Calculated properties

beta-Ge3N4 (space group P63/m), neutral N vacancy (site 1 of 2), 28-atom cell by LDA (remark: doubtful) -> total magnetic moment per cell 0.481 μB, maximum site-projected spin moment 0.129 μB
hexagonal NiRe₃ (space group P6₃/mmc), (0001) surface, 4.4 Å film by GGA-PBE -> DOS near E_F (about ±0.2 eV) 1.391 states/eV per atom
Cu (space group Fm-3m), (111) surface, 16.8 Å film by RPBE -> DOS near E_F (about ±0.2 eV) 0.319 states/eV per atom
cubic BiCoZr (space group F4̄3m), iron on the cobalt site, 25% Fe by r²SCAN -> total magnetic moment per cell 1 μB, maximum site-projected spin moment 1.811 μB
Ge3SiO8 (space group Pmmm), Sb substituting for Ge (site 3 of 3), 1 in 12 by vdW-DF2 (remark: doubtful: it includes the strain energy of another functional's geometry) -> substitutional energy 2.60 eV
β-tin(IV) nitride (space group P6₃/m), (0001) surface, 3.4 Å film by GGA-PBE -> theoretical band gap E_g 1.22 eV [expt.: bulk Sn3N4 (γ, spinel, Fd-3m): band gap = 1.6 eV (direct, approximate)]
PbS₂Se₂Sn₃, two-dimensional structure by rSCAN (remark: doubtful: it includes the strain energy of another functional's geometry) -> E_f -0.43 eV/atom
rhombohedral Al₃AuHf₂ (space group R3̄m) by LDA -> DOS near E_F (about ±0.4 eV) 0.632 states/eV per atom
wurtzite CdSe (space group P63mc), (10-10) surface, 3.7 Å film by rSCAN -> ionization energy 5.83 eV [expt.: CdSe (wurtzite, P63mc): ionisation energy = 6.62 eV (photothreshold)]
trigonal CGe₂Si (space group P3m1), (112̄0) surface, 7.0 Å film by GGA-PBEsol -> EA 4.33 eV
monoclinic Co₂InSb (space group C2/m), (100) surface, 18.1 Å film by GGA-PBEsol -> specific surface energy 1.42 J/m2
trigonal Mg₃N₆Si₂Sn (space group P31m) by PBE+D3 -> cell volume per atom 12.0 A^3/atom
InGa2AlSb4 (space group P3m1), (11-20) surface, 4.4 Å film by GGA-PBEsol -> specific surface energy 0.43 J/m2
SnC2Si9 (space group Cm) by GFN1-xTB (tight binding) -> cell volume per atom 17.6 A^3/atom
monoclinic Al₂Ga₃P₅ (space group Cm) by GGA-PBEsol -> theoretical largest E_g near the Fermi energy 1.504 eV, theoretical gap between the highest occupied and lowest unoccupied levels 1.504 eV
GeSiO4 (space group Cmmm), F substituting for O (next to 2 Ge and 1 Si), 1 in 16 by GGA-PBE -> a-axis lattice constant 6.258 Å, cell parameter along the b axis 6.252 Å, lattice parameter c 2.827 Å, average bond length at the dopant site (3 nearest neighbors) 2.031 Å, relative change in volume per atom 3.964 %
MgAgAs-type AuLuSn by PET-MAD-S 1.6 (machine-learned potential) -> cell volume per atom 23.8 A^3/atom [expt.: volume = 23.58 Å³/atom (diffraction)]
rhombohedral BiSbSe₂Te (space group R3m), two-dimensional structure, 2 layers by PBEsol+D3(BJ) -> cleavage energy E_cl 0.72 J/m2
rhombohedral AgInSSe (space group R3m), (112̄0) surface, 7.7 Å film by GGA-PBEsol -> ionization energy 5.53 eV
rhombohedral Co₂HfSb₂Ti (space group R3m), neutral hafnium-on-antimony antisite (4-fold site), 24-atom cell by r²SCAN -> total magnetic moment per cell 1 μB, maximum site-projected spin moment 0.192 μB
FeB-type titanium monosilicide (space group Pnma), (010) surface, 9.1 Å film by PW91 -> workfunction 3.71 eV
Al3BAs4 (space group R3m), neutral As vacancy (site 4 of 4), 32-atom cell, from the pure elements by GGA-PBEsol (remark: doubtful) -> E_form 3.40 eV
rhombohedral CNScTi (space group R3m) by GGA-PBE -> DOS near E_F (about ±0.2 eV) 0.111 states/eV per atom
trigonal Pb₂S₂SeSn (space group P3m1) by GGA-PBE -> theoretical smallest valence-to-conduction band gap at the same k-point 0.145 eV